Calculated properties

## α-gallium sesquioxide, -0.75% uniaxial strain along [1-100]
HSE06@PBE results
theoretical minimum direct energy gap: 4.616 eV
expt.: unstrained Ga2O3 (α (corundum), R-3c): smallest direct gap 5.3 eV

## Ga3AlN4 [P-43m], +1.6% biaxial strain in the (001) plane
HSE06@PBE results
theoretical minimum direct energy gap: 3.434 eV
expt.: Ga3AlN4 (alloy, P63mc): band gap 3.95 eV (film, 106 nm, 300 K, spectroscopic ellipsometry)

## ordered CsPbCl2.5Br0.5 [No. 65]
DFT-PBEsol results
theoretical minimum direct energy gap: 1.792 eV

## H2O6TeZr [No. 148], at 16 GPa
HSE06@PBE results
theoretical minimum direct energy gap: 5.598 eV

## Ca2O6SnTi [No. 123], on the lattice of Pb2TiSnO6
SCAN results
theoretical minimum direct energy gap: 2.779 eV

## ordered Mg0.5Zn0.5O [No. 31], -0.5% biaxial strain in the (001) plane
DFT-PBEsol results
theoretical minimum direct energy gap: 1.691 eV
expt.: Mg0.5Zn0.5O (alloy, P63mc): band gap 4.5 eV (film)

## NbO5Ta [No. 107]
RPBE results
theoretical minimum direct energy gap: 1.120 eV

## HfSSe5Sn2, 2D slab, +1% uniaxial strain along a shortest lattice vector
HSE06@PBE results
theoretical minimum direct energy gap: 1.493 eV

## ScAlN2 [P4/mmm], +2.4% biaxial strain in the (100) plane
GW (G0W0@LDA) results
theoretical minimum direct energy gap: 1.663 eV

## ordered Cd0.5Zn0.5Se0.5S0.5 [No. 25], -3% biaxial strain in the (001) plane, other dimensions held
PBE0+D4 results
theoretical minimum direct energy gap: 2.698 eV
expt.: Cd0.5Zn0.5Se0.5S0.5 (wurtzite, P63mc): band gap 2.45 eV (film, 300 K, optical transmission)

## Al2GaN3 [No. 71], +1.6% uniaxial strain along [100], other dimensions held
DFT-PBEsol results
theoretical minimum direct energy gap: 2.714 eV
expt.: Al2GaN3 (alloy, P63mc): band gap 4.87 eV (film, optical transmittance and reflectance)

## Na2OSe [No. 187]
GW (G0W0@PBE) results
theoretical minimum direct energy gap: 1.457 eV

## fluorite-type mercury difluoride
GW (G0W0@PBE) results
theoretical minimum direct energy gap: 2.574 eV

## ordered SnS1.75Se0.25 [No. 6], -3% uniaxial strain along [100]
r2SCAN+rVV10 results
theoretical minimum direct energy gap: 0.956 eV

## luzonite Al0.25Ga0.75As
HSE06@PBE results
theoretical minimum direct energy gap: 1.550 eV
expt.: Al0.25Ga0.75As (alloy, F-43m): band gap 1.81 eV (film, 300 K, direct, reflectivity)

## Zn4SSe2Te [P3m1], +2.4% biaxial strain in the (0001) plane, other dimensions held
revPBE results
theoretical minimum direct energy gap: 0.466 eV

## In3AlN4 [C2/m], -1% uniaxial strain along [010]
HSE06@PBE results
theoretical minimum direct energy gap: 1.690 eV

## AlGa2Sb3 [No. 119], +0.75% shear strain between [110] and [001]
GLLB-SC results
theoretical minimum direct energy gap: 0.480 eV

## AlGaO3 [No. 8], +1.5% uniaxial strain along [100]
DFT-PBE results
theoretical minimum direct energy gap: 3.045 eV
expt.: AlGaO3 (alloy, R-3c): band gap 6.45 eV (film, XPS energy-loss onset)

## M'-YTaO4 [P2/c]
DFT-PBEsol results
theoretical minimum direct energy gap: 4.301 eV
expt.: YTaO4 (C2/c): optical gap 5.0 eV (single crystal, absorption edge from Tauc plots of polarized transmittance)

## Cu2InO4Sc [No. 164]
HSE03 results
theoretical minimum direct energy gap: 3.051 eV

## 2H-gallium monoarsenide
HSE06+D3(BJ) results
theoretical minimum direct energy gap: 1.012 eV
expt.: GaAs (zincblende, F-43m): band gap 1.43 eV

## MgO2Sn [No. 99]
DFT (LDA) results
theoretical minimum direct energy gap: 1.798 eV

## LiBiO3 (lithium bismuthate) [No. 14]
DFT (r2SCAN) results
theoretical minimum direct energy gap: 1.019 eV
expt.: LiBiO3 (Pccn): optical gap 1.63 eV (diffuse reflectance)